Computed values

Formula	Space group	Case	Method	Result	expt.
(001) Ti3CuN surface	Cmcm	-	r²SCAN	surface energy 2.31 J/m2	-
Au4ZnIn2Sn3	P3m1	-	r²SCAN	density 10.55 g/cm³; energy above competing phases 23 meV/atom; cohesive energy 3.15 eV/atom; states at Fermi level 0.34 per eV per atom	-
NaLiS	P4/nmm	(101) surface	r²SCAN	surface energy 0.46 J/m2	-
CuIn5O8	F-43m	-	r²SCAN+rVV10	theoretical band gap 0.00 eV	-
(10-1) CaAs2P surface	P-1	-	r²SCAN+rVV10	work function 4.71 eV	-
Zn3BeS4	R3m	H at an interstitial site	the study of a defect (r²SCAN, against HSE06's band edges)	defect's formation energy in mid-gap, under the growth that favours it 2.01 eV	-
ReIr	P-6m2	-	r²SCAN	volume 14.3 Å³/atom	-
Ca2MoO4	Pbca	-	r²SCAN+U+rVV10	bulk modulus 146 GPa	-
Na3PtIn3O8	R-3m	-	r²SCAN	density 6.30 g/cm³; energy above competing phases 1 meV/atom; cohesive energy 4.25 eV/atom	-
Sc2CuSe	Cmcm	-	r²SCAN+rVV10	elongation of the equilibrium shape 1.02; flatness of the equilibrium shape 1.952; share of the equilibrium shape on its main form of face 49 %; mean surface energy of the equilibrium shape 0.85 J/m²; formation energy of a 5 nm particle -0.895 eV per atom; sphericity of the equilibrium shape 0.80	-
β-Ga2O3	C2/m	(100) surface	r²SCAN	semilocal electron affinity 4.27 eV; semilocal ionisation energy 7.28 eV	electron affinity = 4 eV (single crystal, (100) face, photoemission spectroscopy)
Sn4TeS3	Pm	-	G0W0 with spin-orbit coupling	theoretical band gap 0.89 eV	-
Hf4Al3	P6/mmm	(11-23) surface	r²SCAN	work function 3.85 eV	-
Mn2CoSn3	Cmmm	-	r²SCAN	energy of the cheapest swap of two unlike atoms 0.31 eV	-
Al8SbAs7	F-43m	-	r²SCAN	formation energy -0.56 eV/atom	-
Ga7Sn8WF40	P-1	-	r²SCAN	volume 14.1 Å³/atom	-
TaGa	Cmcm	-	RPBE	adsorption energy of O by RPBE -0.81 eV; adsorption energy of CO by RPBE -1.22 eV; adsorption energy of O less that of CO by RPBE 0.41 eV	-
MoO3-II	P21/m	-	r²SCAN+rVV10	density 4.84 g/cm³; energy above competing phases 24 meV/atom; cohesive energy 5.71 eV/atom	MoO3 (molybdite, Pnma): density = 4.72 g/cm³; MoO3 (orthorhombic, Pnma): cohesive energy = 2136 kJ/mol (atomization energy at 0 K)
Mn2GeO4	Pnma	-	r²SCAN	largest atomic moment 4.21 μB; magnetisation 0.00 T; lead of parallel spins over the best other order -37 meV per magnetic atom	-
(100) NaCl-type dysprosium antimonide surface	-	-	RPBE	adsorption energy of O by RPBE -0.29 eV; adsorption energy of CO by RPBE -0.45 eV; adsorption energy of O less that of CO by RPBE 0.16 eV	-
(110) Ni2NbSn surface	Fm-3m	no spin	r²SCAN	surface energy 1.45 J/m2	-
HfMnCo4	F-43m	-	r²SCAN	density 10.11 g/cm³; energy above competing phases -23 meV/atom; cohesive energy 5.01 eV/atom; states at Fermi level 1.08 per eV per atom	-
Sc2AsSe	I4_1/amd	-	r²SCAN	shear modulus 59 GPa; Young's modulus 145 GPa	-
Ti5VRh6	Immm	-	LDA	volume 13.8 Å³/atom	-
Zr3Ta3N	Fd-3m	-	r²SCAN	magnetic moment 0.00 μB/atom	-
BeTe (beryllium telluride)	F-43m	(110) surface plane, slab: large	the study of adsorption in HSE06+D4 (starting from r²SCAN+rVV10's structures)	adsorption energy of CO by HSE06+D4 -0.90 eV	-
(010) CaB2C6 surface	Fmm2	-	the study of adsorption in HSE06 (starting from r²SCAN's structures)	adsorption energy of H by HSE06 -0.22 eV	-
FeW7S16	Cm	no spin	HSE06+D3	formation energy -0.74 eV/atom	-
Ba2Ag5Zn5	Amm2	neutral Zn vacancy	r²SCAN+rVV10	change of the net moment by a vacancy 0.00 μB	-
Sr3SiCl2	Immm	-	the study of doping limits (r²SCAN+rVV10, against HSE06's band edges)	p-type doping limit above the valence-band top -0.33 eV	-
HfTi2P	P4_2/n	-	r²SCAN	formation energy -0.87 eV/atom	-
La2GeSe	P4/mmm	-	r²SCAN+rVV10	volume 29.3 Å³/atom	-